Q: What does r2SCAN give for LiNbO₂ (lithium niobite) (space group No. 187)?
A: The formation energy per atom is -2.58 eV/atom.

Task: estimate the r2SCAN result for potassium β-alumina (KAl₁₁O₁₇).
Answer: average surface energy γ_avg of the Wulff particle 1.79 J/m2, particle flatness (Wulff model) 1.19, Wulff shape elongation 1 and formation energy ΔE_f for a 5 nm crystallite -3.094 eV/atom

Q: What does r2SCAN give for LuV₂₁Te₂₂Se₁₇S₃ (space group No. 8)?
A: The formation energy per atom is -0.71 eV/atom.

Task: estimate the r2SCAN result for the Ni₂PtGa₃(023) surface (space group No. 19) (non-spin-polarized).
Answer: surface formation energy 1.48 J/m2

Q: What does r2SCAN give for the (001) surface plane of LuOF (lutetium oxyfluoride) (space group No. 129)?
A: The surface formation energy is 0.99 J/m2.

Task: estimate the r2SCAN result for Hf₄TiTa₂C₆O₂ (space group No. 164).
Answer: formation energy per atom -1.45 eV/atom

Task: estimate the RPA on RPBE's orbitals, for r2SCAN's lowest face result for VMo (space group No. 221).
Answer: RPA surface energy 3.05 J/m2

Q: What does G₀W₀@r2SCAN (with r2SCAN's spin-orbit coupling added) give for Hg3CrO5 (space group P3)?
A: The calculated min. direct gap (G0W0, incl. SOC) is 3.01 eV and the calculated energy difference between the lowest direct and fundamental quasiparticle gaps (G₀W₀ including spin–orbit coupling) is 0.00 eV.

Q: What does HSE06 give for V2O3 (space group C2/c)?
A: The calculated electronic band gap is 2.05 eV.
In experiments on it, the band gap is 0.6 eV (at an unstated temperature).

Task: estimate the r2SCAN result for NaCl-type zinc sulphide.
Answer: elastic shear modulus 54 GPa and Young's modulus (Y) 138 GPa
Experiment gives ZnS (F-43m) a Young's modulus of 74.5 GPa (Cleartran grade). Experiment gives ZnS (β, F-43m) a shear modulus of 31.2 GPa.

Q: What does r2SCAN+rVV10 give for Mg3Se2S (space group P-3m1)?
A: The formation energy per atom is -1.54 eV/atom.

Task: estimate the r2SCAN+rVV10 result for Mg₃HfBe₂B₂₆ (space group No. 2).
Answer: volume 8.3 Å^3/atom